Calculated properties

[GGA-PBEsol] 2H-SiC: calculated direct band gap = 3.859 eV [experimental value: SiC (3C, F-43m): smallest direct gap = 6.0 eV (298 K)]
[HSE06@PBE] WMoSe₄ (Pmmn): calculated direct band gap = 1.556 eV [experimental value: WMoSe4 (alloy, P63/mmc): smallest direct gap = 1.6 eV (80 K, reflectance)]
[PBE0@PBE] Sb₂S₃ (Pnma), isolated sheet, 1 ML: calculated direct band gap = 2.556 eV [experimental value: bulk Sb2S3 (Pnma): smallest direct gap = 1.72 eV (single crystal, optical absorption)]
[r²SCAN] InGaSeTe (P3m1), isolated sheet, 1 ML: calculated direct band gap = 2.209 eV